At the MACE-MPA-0 (machine-learned potential) level, the (11-20) face of AuSbTe2 (space group R3m, no. 160) (4.1 Å thick film) shows a γ_surf of 0.26 J/m^2.
According to PBEsol, WRu (space group P-6m2) has a unit-cell parameter a of 2.755 Å and a unit-cell parameter c of 4.423 Å.
At the r2SCAN+D4 level, BiSbTe3 (space group R3m, no. 160) (remark: doubtful: the gap is so narrow that the bands may be inverted) shows a hole effective mass m_h* harmonically averaged over directions of 0.034 m₀. Experimentally, BiSbTe3 (R-3m) has a hole mass of 0.14 m_e (single crystal, cyclotron mass, field normal to sample surface, p-type metallic sample, Shubnikov-de Haas oscillations).
According to r2SCAN+D3(BJ), a sheet of InSbSTe2 (space group R3m) (3 layers) (remark: doubtful) has an ionization potential (IP) of 5.46 eV.
At the PET-OMAD-S (machine-learned potential) level, wurtzite GaN (space group P63mc, no. 186) shows an average volume per atom of 11.4 Å^3/atom. As measured, it has a volume of 11.52 Å³/atom (diffraction).
According to MACE-MPA-0 (machine-learned potential), the (110) face of BaThTe4 (space group C2/m, no. 12) (11.4 Å thick film) has a γ_surf of 0.43 J/m^2.
At the r²SCAN level, N replacing C in SnSi3C4 (space group P-43m, no. 215) (1 in every 16 substituted) (remark: doubtful) shows a total spin magnetic moment of the cell of 0.105 μ_B and a maximum local spin moment of 0.004 μ_B.
At the PBEsol level, the (010) surface of Hf2NbTi2C5 (space group Imm2) (8.9 Å film) shows an E_vac − E_F of 4.05 eV.
According to r2SCAN+rVV10, the (010) surface of SnGeN2 (space group Ima2) (11.5 Å film) has an EA of 3.74 eV.
At the PBEsol level, the (11-20) surface of Al2NP (space group R-3m) (4.7 Å film) shows a γ_surf of 1.21 J/m^2.
At the PBE level, Pb replacing Sn in KSnO3 (space group P4mm, no. 99) (dopant: Pb, 25%) (remark: doubtful) shows an average DOS within approximately ±0.4 eV of the Fermi level of 0.759 states/eV per atom.
According to SevenNet-l3i5 (machine-learned potential), TiCo5In2N2 (space group I4/mmm, no. 139) has an average volume per atom of 11.9 Å^3/atom.
At the r²SCAN level, MoTa2VO8 (space group Cm, no. 8) shows an average volume per atom of 13.1 Å^3/atom.
According to PBE, Sn replacing Ti in ZrTiN2 (space group R-3m, no. 166) (1 in every 7 substituted) has a substitution energy of 6.11 eV.
According to r2SCAN+D3(BJ), a sheet of BiSb3Se4Te2 (space group Pm, no. 6) (2 ML) (remark: doubtful) has an EA of 4.71 eV.
At the LDA level, the (11-20) surface of Al2CTe (space group R3m) (7.2 Å film) shows an ionization potential (IP) of 4.70 eV.
At the PBE0@PBE level, Ga3PAsSb (space group Cm, no. 8) shows a calculated direct gap E_g,dir of 1.787 eV.
At the r²SCAN level, a neutral Te-on-S antisite defect in Ga4Te3S (space group P3m1, no. 156) ((0001) biaxial strain ε = -2%, 32-atom cell, relative to the pure elements) (remark: doubtful: it includes the strain energy of another functional's geometry) shows a formation energy of 0.52 eV.
At the PBE level, a sheet of MgI2 shows a unit-cell parameter a of 4.205 Å, a mean nearest-neighbor separation of 2.949 Å, an out-of-plane distance between the outermost atoms of 3.348 Å and an average nearest-neighbor distance around Mg (CN = 6) of 2.949 Å.
According to LDA, the (100) surface of PdNiSi2 (space group P21) (13.5 Å film) has an E_vac − E_F of 5.01 eV.
According to LDA, Pb replacing Ga (next to 1 Ga and 3 Te) in InGa3Te2Se2 (space group P3m1, no. 156) (1 in every 12 substituted) (remark: doubtful: the moment doesn't fit the electron count, so bands are partly filled on this k-mesh) has a calculated E_LUMO − E_HOMO of 0.000 eV.
At the HSE06@PBE level, SnGeO4 (space group Cmmm) shows a calculated energy band gap of 2.76 eV.
According to LDA, Cu3Ir (space group Pm-3m, no. 221) has an average DOS within approximately ±0.4 eV of the Fermi level of 0.666 states/eV per atom and a ΔH_mix from the Fm-3m end members Ir and Cu of 125.6 meV/atom.
According to PBE, a neutral missing Mg atom in MgZnO2 (space group P3m1, no. 156) (-1% biaxial strain in the (0001) plane, 36-atom supercell) has a mean radial displacement of the defect's first coordination shell (positive outward) of 0.225 Å and a largest displacement of a host atom of 0.261 Å.
At the r2SCAN+D4 level, wurtzite BP shows an average volume per atom of 11.6 Å^3/atom. In experiments on BP (F-43m), the volume is 11.68 Å³/atom (diffraction).
According to LDA, the (110) face of fcc ScH2 (6.7 Å thick film) has an average DOS within approximately ±0.2 eV of the Fermi level of 0.294 states/eV per atom.
According to LDA, the (110) face of Re2AlB2 (space group Cmmm, no. 65) (8.8 Å thick film) has a calculated energy band gap of 0.00 eV.
According to r2SCAN+D3(BJ), Zn replacing Au in purple plague (AuAl2) (1 in every 16 substituted) (remark: doubtful) has an average DOS within approximately ±0.4 eV of the Fermi level of 0.307 states/eV per atom.
At the PBEsol level, Fe replacing In in AlIn3As4 (space group P-43m, no. 215) (1 in every 12 substituted) (remark: doubtful: the moment doesn't fit the electron count, so bands are partly filled on this k-mesh) shows a total spin magnetic moment of the cell of 4.279 μ_B and a maximum local spin moment of 3.090 μ_B.
At the PBEsol level, the (001) face of NiO (space group Fm-3m, no. 225) (10.2 Å thick film) (remark: doubtful) shows a γ_surf of 0.55 J/m^2.
At the PBE level, the (110) surface of PdNiGeSi (space group Pmm2) (4.6 Å film) shows an average DOS within approximately ±0.2 eV of the Fermi level of 0.311 states/eV per atom.
According to PBEsol, Fe substituting for Ga in GaAs (space group P3m1) (1 in 18) (remark: doubtful) has a substitution energy of 1.84 eV.